crystal; space group; system; measured; functional; remark; result
Cu2 In1; Cmcm, #63; -; -; DFT-LDA; -; mean atomic volume 14 Å^3/atom
Ti4Cd3Hg; I4/mmm; -; -; MACE-MPA-0 (machine-learned potential); -; softest optical mode frequency at q = 0 (negative if unstable) 70.19 cm-1
Mg2 S1 Te1; R3m, #160; +1.5% biaxial strain in the (0001) plane; -; HSE; -; computed band gap 2.4 eV
LaCoIn5; P4/mmm; -; -; GGA-PBEsol; -; room-temperature resistivity 14 μΩ·cm
SrPtGe3; I4mm; +2.4% uniaxial strain along [001]; -; r²SCAN; -; "density of states N(E) averaged over approximately E_F ± 0.2 eV 0.314 states/eV per atom; elastic strain energy 3.009 meV atom⁻¹; uniaxial normal stress (compression negative) 2.071 GPa"
Al3 In1 P2 Sb2; R3m, #160; +1.5% biaxial strain in the (0001) plane; -; HSE; -; "computed minimum vertical band gap 1.106 eV; elastic strain energy 5.017 meV atom⁻¹; average of the two in-plane principal stresses (tension taken as positive) 2.015 GPa"
C7 Si4 Ti3; R3m, #160; -1% biaxial strain in the (10-10) plane; -; BEEF-vdW; -; computed minimum vertical band gap 1.226 eV
Fe1 Ga1 N8; P-1, #2; -; -; r²SCAN; doubtful: two programs disagree under PBEsol; ΔE_f 0.6 eV/atom
Cd2 Y1; P6/mmm, #191; -; -; LDA+SOC; -; "density of states N(E) averaged over approximately E_F ± 0.2 eV 0.711 states/eV per atom; avg. Fermi velocity v_F 5.274 10⁵ m/s"
Ag1 In1 Se4 Sn1; I-4, #82; -; -; HSE; -; "mass density 5.364 g cm⁻³; mean nearest-neighbour distance 2.577 angstrom; cell parameter a 5.978 angstrom; c 11.39 angstrom; mean separation ⟨d⟩ between selenium and its 3 closest neighbors 2.614 angstrom"
full-Heusler TiRu2Ge; -; +1.8% shear strain between [110] and [001]; -; PET-MAD-S 1.6 (machine-learned potential); -; "elastic strain energy 1.471 meV atom⁻¹; τ 1.857 GPa"
C5 Mo1 Si4; P3m1, #156; -; -; GGA-PBEsol; -; "density of states N(E) averaged over approximately E_F ± 0.2 eV 0.170 states/eV per atom; G_H 127.8 GPa; aggregate Young's modulus Y (VRH) 321.8 GPa; elastic modulus C11 431.7 GPa; elastic modulus C12 125.9 GPa; elastic modulus C13 100.1 GPa"
Ge1 In2 N4 Zn1; Pm, #6; on the lattice of In2ZnSnN4; -; HISS; -; computed band gap 1.6 eV
Ge4 Ta3 Ti1 Zr4; I-42m, #121; -; -; DFT-LDA; -; mean atomic volume 18 Å^3/atom
CrGa2Se4; P-3m1; -; -; rVV10; -; "density of states N(E) averaged over approximately E_F ± 0.2 eV 0.434 states/eV per atom; degree of spin polarisation around E_F 50.65 %; G_H 13.14 GPa; aggregate Young's modulus Y (VRH) 35.35 GPa; elastic modulus C11 68.24 GPa; elastic modulus C12 33.10 GPa"
Mo1 Nb4 Ta1; Cmmm, #65; -2% uniaxial strain along [100]; -; r²SCAN; -; softest optical mode frequency at q = 0 (negative if unstable) 113.5 cm-1
Ga3 Hf2 Zn1; R-3m, #166; -; -; rev-vdW-DF2; -; density of states N(E) averaged over approximately E_F ± 0.2 eV 0.405 states/eV per atom
Al5 As4 Sb1; I-4m2, #119; -; -; r²SCAN; -; "mass density 3.832 g cm⁻³; mean nearest-neighbour distance 2.489 angstrom; cell parameter a 4.089 angstrom; c 28.85 angstrom; Al-site bond length averaged over the 4 nearest neighbours 2.503 angstrom"
Pt7Zn; Fm-3m; -; -; GGA-PBEsol; -; ΔE_f -0.2 eV/atom
Ag2 Cd1 Ge1 Se2 Te2; C2, #5; +1% uniaxial strain along [010]; -; PET-MAD-S 1.6 (machine-learned potential); without LO-TO splitting; highest phonon wavenumber at q = 0 (without LO–TO splitting) 245 cm-1
S5 Se3 Sn4; Cm, #8; -; -; rVV10; without LO-TO splitting; highest phonon wavenumber at q = 0 (without LO–TO splitting) 290 cm-1
alpha-PbF2; Pnma, #62; -; volume = 16.01 Å³/atom (diffraction); DFT-LDA; -; mean atomic volume 15 Å^3/atom
gamma-TiCu; P4/nmm; +3% biaxial strain in the (110) plane; -; GGA-PBEsol; without LO-TO splitting; highest phonon wavenumber at q = 0 (without LO–TO splitting) 294 cm-1
Cu1 Ge1 In1 Se1 Te3; P1, #1; -; -; r²SCAN; -; computed band gap 0.6 eV
Ca1 Ga2 Pt2 Sr1; P-3m1, #164; -; -; SOGGA; -; ΔE_f -0.8 eV/atom
MgSnP2; I-42d; -; -; GGA-PBEsol; without LO-TO splitting; highest phonon wavenumber at q = 0 (without LO–TO splitting) 359 cm-1
Ge1 Ta1; I41/amd, #141; -; -; r²SCAN; -; mean atomic volume 16 Å^3/atom
Ga1 In1 Na2 S4; I-4, #82; -; -; r²SCAN; without LO-TO splitting; highest phonon wavenumber at q = 0 (without LO–TO splitting) 356 cm-1
Si1 Sn1; P-6m2, #187; at 1 GPa; -; GFN1-xTB (tight binding); -; mean atomic volume 27 Å^3/atom
MgSnAsSb; R3m; -; -; GGA-PBEsol; -; bulk modulus B 39 GPa
Cs2PbCl2At2; I4/mmm; at 1.5 GPa; -; HSE; -; mean atomic volume 42 Å^3/atom
VFeSb; F-43m; +0.5% uniaxial strain along [001]; -; GGA-PBEsol; without LO-TO splitting; highest phonon wavenumber at q = 0 (without LO–TO splitting) 282 cm-1